monoclinic YBiO4 in #13 | r2SCAN | heat of formation -2.21 eV per atom
monoclinic Pr2Ni in #12, spin-orbit: if heavy | phonons alone in r2SCAN, at 300 K | phonon-limited electrical resistivity at 300 K 153.99 uOhm cm | electron MFP at 300 K (r²SCAN, incl. SOC correction if any) 1.6 nm
Ti(CO3)2 in P21/c | Boltzmann equation in the hybrid HSE06 | mean relative phonon linewidth at 300 K (HSE06) 16.3 %
hexagonal yttrium disilicide | r2SCAN | atomic volume 19.1 Å³ per atom; vs measured: volume 17.53 Å³/atom (diffraction)
Ga2AlN3 in Imm2 | r2SCAN | mass density 5.22 g/cm3 | ΔE vs. competing phases 13 meV per atom | E_coh 4.91 eV per atom
tetragonal ZnIn2SnP4 in #121, temperature: 300, mass of: P, mass: 74.9 | Boltzmann equation in r2SCAN+rVV10, with P's mass set to 74.9 | orientation-averaged phonon thermal conductivity at 300 K from the Boltzmann transport equation using r²SCAN and a modified mass for one element 22.17 W m-1 K-1 | lattice thermal conductivity along the most conductive direction at 300 K (BTE, r2SCAN, atomic mass of one element changed) 22.26 W m-1 K-1 | minimum over directions of the lattice thermal conductivity κl at 300 K from r2SCAN Boltzmann transport with mass substitution on one element 22.13 W m-1 K-1 | lattice thermal conductivity anisotropy κ_max/κ_min at 300 K with one element's mass changed (BTE, r2SCAN) 1.01 | κ_lat (avg., isotopically pure, 300 K, r2SCAN-BTE, mass of one element modified) 22.45 W m-1 K-1 | average phonon linewidth-to-frequency ratio at 300 K from the r2SCAN Boltzmann transport equation with the mass of one element modified 0.94 %
orthorhombic Mn2Co in #63 | r2SCAN, with independent particles | extinction coefficient k of the film at 193 nm 1.94 | film n at 193 nm 1.04 | film thickness required to reach an optical density of 3 at 193 nm 58 nm
orthorhombic neodymium metaphosphate in #20 | r2SCAN, static, by perturbation theory | maximum static SHG coefficient for parallel polarizations 0.44 pm/V | static powder d_eff 0.324 pm/V
tetragonal LiCaAl3N4(001) surface in #88 | r2SCAN | surface energy 2.01 J m⁻²
n = 2 Ruddlesden–Popper Sr3Ti2O7 | r2SCAN | mass density 5.05 g/cm3 | ΔE vs. competing phases -2 meV per atom | E_coh 6.28 eV per atom
trigonal BaRu2O6 in #162 | Meep, on r2SCAN with the gap of HSE06 | wire-grid polarizer extinction ratio at 248 nm 21.6 dB | wire-grid polarizer transmittance at 248 nm 50 %
triclinic MnTaO4 in #2 | HSE06 (remark: with a line 87% as strong at 472 cm⁻¹) | ν (strongest IR line, HSE06) 539 1/cm
monoclinic La2MgSnO6 in #14 | Boltzmann equation in r2SCAN | r2SCAN BTE coherent share of κ_lat at 300 K 8.33 % | anisotropy factor κ_lat(max)/κ_lat(min) at T = 300 K from the BTE with the r2SCAN meta-GGA 1.19 | r2SCAN BTE phonon thermal conductivity κph in the direction of poorest heat conduction at 300 K 4.21 W m-1 K-1 | average relative linewidth ⟨Γ/ω⟩ at 300 K from the r2SCAN phonon Boltzmann equation 2.46 % | Tr(κL)/3 (r2SCAN, T = 300 K) 4.66 W m-1 K-1
orthorhombic Mn2Ir(010) surface in #63 | r2SCAN | work function Φ 4.42 eV
orthorhombic Nd3Ni2Sn7 in #65 | r2SCAN, with independent particles | extinction coefficient k of the film at 193 nm 2.33 | film n at 193 nm 1.07
Sc2S in R-3m | r2SCAN | bulk modulus K 76 GPa